cubic Ni2SiO4 (space group Fd-3m), [111] axis strained uniaxially by -0.5% by MVS -> highest spin magnetic moment among all atomic sites 1.673 Bohr magnetons [measured: unstrained Ni2SiO4 (Pnma): ordered moment = 2.03 μB (for Ni, 2 K, neutron powder diffraction)]
rock-salt CrC, (001)-plane biaxial strain: -2% by DFT-LDA (remark: doubtful) -> highest spin magnetic moment among all atomic sites 0.001 Bohr magnetons
CaRuPb2O6 (space group R3), R3 order with 71% unlike pairs by HSE06 hybrid DFT -> highest spin magnetic moment among all atomic sites 1.703 Bohr magnetons
triclinic FeSCl7 (space group P1) by rev-vdW-DF2 -> highest spin magnetic moment among all atomic sites 3.684 Bohr magnetons
tetragonal MnTe (space group P42/mnm) by r2SCAN meta-GGA (remark: not the ground state) -> highest spin magnetic moment among all atomic sites 4.356 Bohr magnetons [measured: MnTe (P63/mmc): ordered moment = 4.35 μB (single crystal, for Mn, single-crystal neutron diffraction at 90 K)]
trigonal CrCdKBr6 (space group P312), (0001)-plane biaxial strain: +1% by SCAN -> highest spin magnetic moment among all atomic sites 2.964 Bohr magnetons
tetragonal CuFr2Cl5 (space group P4/mmm), (001)-plane biaxial strain: -0.75% by HSE06 hybrid DFT (remark: doubtful: the k-mesh, or the interpolation on it, may be too coarse) -> highest spin magnetic moment among all atomic sites 0.368 Bohr magnetons
cubic AlCo2W (space group Fm-3m) by DFT (PBEsol) -> highest spin magnetic moment among all atomic sites 0.832 Bohr magnetons
trigonal VBaNaF6 (space group P312), +1% biaxial strain in (0001), no Poisson relaxation by HSE06 hybrid DFT -> highest spin magnetic moment among all atomic sites 1.870 Bohr magnetons, total energy per atom referenced to zero strain 0.676 meV atom⁻¹, average in-plane stress (tensile positive) 1.104 GPa
tetragonal MnSrSb2 (space group P4/nmm), (001)-plane biaxial strain: -0.75% by r2SCAN meta-GGA -> highest spin magnetic moment among all atomic sites 4.246 Bohr magnetons, total energy per atom referenced to zero strain 1.111 meV atom⁻¹, average in-plane stress (tensile positive) -0.844 GPa [measured: unstrained MnSrSb2 (orthorhombic Pnma): ordered moment = 3.8 μB (for Mn, neutron diffraction)]
β-O (space group R-3m), 1 GPa by HSE06+D3 -> highest spin magnetic moment among all atomic sites 0.831 Bohr magnetons
triclinic MnBa2N3 (space group P-1) by WC -> highest spin magnetic moment among all atomic sites 0.457 Bohr magnetons
MnF2 (space group I4/mmm) by HSE06 hybrid DFT -> highest spin magnetic moment among all atomic sites 4.577 Bohr magnetons [measured: MnF2 (rutile, P42/mnm): ordered moment = 5 μB (for Mn)]
trigonal Mn3MgSe2Te2 (space group P3m1) by DFT (PBEsol) -> highest spin magnetic moment among all atomic sites 4.355 Bohr magnetons
rhombohedral MgNdPO (space group R-3m) by DFT (PBEsol) -> highest spin magnetic moment among all atomic sites 2.845 Bohr magnetons
orthorhombic MnMg3O4 (space group Pmmm), (010)-plane biaxial strain: +0.8% by DFT-LDA -> highest spin magnetic moment among all atomic sites 4.058 Bohr magnetons, magnetocrystalline anisotropy energy (MAE, easy axis positive) 0.010 meV atom⁻¹, MAE per unit volume (positive for easy-axis anisotropy) 0.176 MJ/m³, orbital magnetic moment μ_L of the most magnetic species 0.003 Bohr magnetons, total energy per atom referenced to zero strain 1.143 meV atom⁻¹, average in-plane stress (tensile positive) 2.411 GPa
CrNi3Al2 (space group Cmmm), spins parallel by r2SCAN meta-GGA -> highest spin magnetic moment among all atomic sites 3.241 Bohr magnetons
tetragonal MnLi2Cl4 (space group I-42m), (001)-plane biaxial strain: +2.4% by SOGGA -> highest spin magnetic moment among all atomic sites 4.330 Bohr magnetons, magnetocrystalline anisotropy energy (MAE, easy axis positive) -0.002 meV atom⁻¹, MAE per unit volume (positive for easy-axis anisotropy) -0.011 MJ/m³, orbital magnetic moment μ_L of the most magnetic species 0.003 Bohr magnetons, total energy per atom referenced to zero strain 0.557 meV atom⁻¹, average in-plane stress (tensile positive) 0.197 GPa
rhombohedral V3NiTl2O8 (space group R-3m) by PBE+U -> highest spin magnetic moment among all atomic sites 1.880 Bohr magnetons
MgCrF6 (space group R-3) by HSE06 hybrid DFT -> highest spin magnetic moment among all atomic sites 1.928 Bohr magnetons
rhombohedral OsCsF6 (space group R-3m), [1-100] axis strained uniaxially by +0.5% by r2SCAN meta-GGA -> highest spin magnetic moment among all atomic sites 2.286 Bohr magnetons, total energy per atom referenced to zero strain -0.046 meV atom⁻¹, uniaxial tensile stress (negative in compression) 0.137 GPa
K4IrS4 (space group C2/m) by HSE06 hybrid DFT (remark: not the ground state) -> highest spin magnetic moment among all atomic sites 1.477 Bohr magnetons
NiGaF5 (space group Immm) by HSE06 hybrid DFT -> highest spin magnetic moment among all atomic sites 1.830 Bohr magnetons
monoclinic CrCa2SbO6 (space group C2/m), parallel (FM) spin order by r2SCAN meta-GGA -> highest spin magnetic moment among all atomic sites 2.817 Bohr magnetons [measured: CrCa2SbO6 (P21/c): ordered moment = 2.564 μB (for Cr, 2 K, neutron powder diffraction)]
CaOsF6 (space group R-3m) by SCAN+rVV10 -> highest spin magnetic moment among all atomic sites 1.609 Bohr magnetons
rhombohedral OsNa2Cl6 (space group R-3) by DFT-LDA -> highest spin magnetic moment among all atomic sites 1.087 Bohr magnetons
beta-V2Mn2O7 (space group C2/m), (001)-plane biaxial strain: -1.6% by r²SCAN+rVV10 -> highest spin magnetic moment among all atomic sites 4.083 Bohr magnetons [measured: unstrained V2Mn2O7 (alpha, triclinic, P-1): ordered moment = 5.19 μB (single crystal, for Mn, 4 K, single-crystal neutron diffraction refinement)]
MnGe3Te4 (space group R-3m) by HSE06 hybrid DFT -> highest spin magnetic moment among all atomic sites 4.484 Bohr magnetons
rhombohedral ZnIr2Fe (space group R-3m), noncoplanar tetrahedral spin state by DFT-LDA -> highest spin magnetic moment among all atomic sites 2.099 Bohr magnetons
NaCrHfO4 (space group Pmc21) by r2SCAN meta-GGA -> highest spin magnetic moment among all atomic sites 2.910 Bohr magnetons
V3GaO8 (space group Cm), spins ferromagnetic by GAM -> highest spin magnetic moment among all atomic sites 1.033 Bohr magnetons
AgCrTe2 (space group Cm) by N12 (remark: not the ground state) -> highest spin magnetic moment among all atomic sites 2.841 Bohr magnetons